First-principles data

With r²SCAN, we obtain for BSiPN4 [#146] a low-frequency dielectric constant of 6.

With LDA, we obtain for Mo5W [P4/mmm] (remark: doubtful) an average DOS within approximately ±0.2 eV of the Fermi level of 0.558 states/eV per atom.

With r²SCAN, we obtain for HfTeH2 [#160] an average volume per atom of 14 Å³/atom.

With DD-RSH-CAM, we obtain for Mg2SiGeP3Bi [#1] a theoretical bandgap of 1.4 eV.

With r2SCAN+SOC, we obtain for LaAl2Sb (lanthanum aluminum antimonide) [#123] an E_f of -0.4 eV per atom.

Calculations on Au4H4SeS3 [#8] with GW (G₀W₀@PBEsol) (remark: doubtful: the step to a band edge, which was taken from another method's bands, may not hold here) yield a theoretical bandgap of 2.7 eV.

Calculations on ordered In0.375Ga0.625P0.25As0.75 [#160] with mBEEF (remark: doubtful: the gap is so narrow that the bands may be inverted) yield a hole eff. mass (directional harmonic avg.) of 0.096 m_e.

Calculations on the Hf-V-In compound Hf3V2In [#65] with MACE-MPA-0 (machine-learned potential) yield a G_VRH of 42.38 GPa, a Hill Young's modulus EH of 111.5 GPa, a ν (Hill average) of 0.316, a speed of sound (longitudinal, polycrystalline) of 3.812 km s⁻¹, a transverse sound velocity vt of the polycrystalline aggregate of 1.977 km s⁻¹ and a θD^el of 246.0 K.

With r²SCAN, we obtain for monoclinic ZrO2 [P21/c] (remark: doubtful: two programs disagree under PBEsol) a largest normal-mode wavenumber at the simulation cell's Brillouin-zone center of 747.8 cm-1.

Calculations on CsPdO6Cl [P312] with DD-RSH-CAM yield a theoretical lowest direct band-gap energy E_dir of 4.885 eV.

With BLYP, we obtain for the Fe-Co-Sn compound Fe3CoSn8 [#89] (remark: not the ground state; doubtful: it includes the strain energy of another functional's geometry) an E_f of 0.3 eV per atom.

Calculations on SrMg2O3 (strontium magnesium oxide) [#71] with r²SCAN (remark: without LO-TO splitting) yield a maximum zone-center phonon frequency (no LO-TO splitting) of 564 cm-1.

Calculations on MoSTe [Cm] (+3% uniaxial strain along [010]) with r2SCAN+rVV10 yield a theoretical bandgap of 0.8 eV.

Calculations on MgRh6Si4 [P-6m2] with PBEsol yield an average volume per atom of 14 Å³/atom.

Calculations on Pb3Zn2Te5 [C2/m] with PBEsol (remark: without LO-TO splitting) yield a maximum zone-center phonon frequency (no LO-TO splitting) of 150 cm-1.

With PBEsol, we obtain for BaZnF4 (barium zinc fluoride) [#63] an average volume per atom of 14 Å³/atom. In the lab, BaZnF4 (Cmc21) shows a volume of 14.85 Å³/atom (295 K, diffraction).

With r²SCAN, we obtain for PbMgSnTe3 (lead magnesium tin telluride) [#44] (remark: without LO-TO splitting) a maximum zone-center phonon frequency (no LO-TO splitting) of 179 cm-1.

Calculations on ordered Cs0.5K0.5InPb [#99] (shear strain of +3.38% between the [100] and [001] directions) with PBEsol yield a theoretical bandgap of 0.0 eV.

Calculations on the Mg-Pt-Sn compound MgPt2Sn [#139] with LDA yield a C44 of 80.38 GPa.

Calculations on LiLa2O3H [Immm] with PBEsol yield an E_f of -2.6 eV per atom.

Calculations on Hf2ZrNbN4 (hafnium zirconium niobium nitride) [#187] with PET-MAD-S 1.6 (machine-learned potential) (remark: without LO-TO splitting) yield a maximum zone-center phonon frequency (no LO-TO splitting) of 657 cm-1.

With r²SCAN, we obtain for the Ba-Pt-Zn compound BaPt2Zn2 [#139] (at p = 2 GPa) a softest optical mode frequency at q = 0 (negative if unstable) of 63.15 cm-1.

With PBEsol, we obtain for Be2Pb2PAs3 [C2] an E_f of 0.0 eV per atom.

With PET-MAD-S 1.6 (machine-learned potential), we obtain for Na2PbS2 (sodium lead sulfide) [#164] an incompressibility of 40 GPa.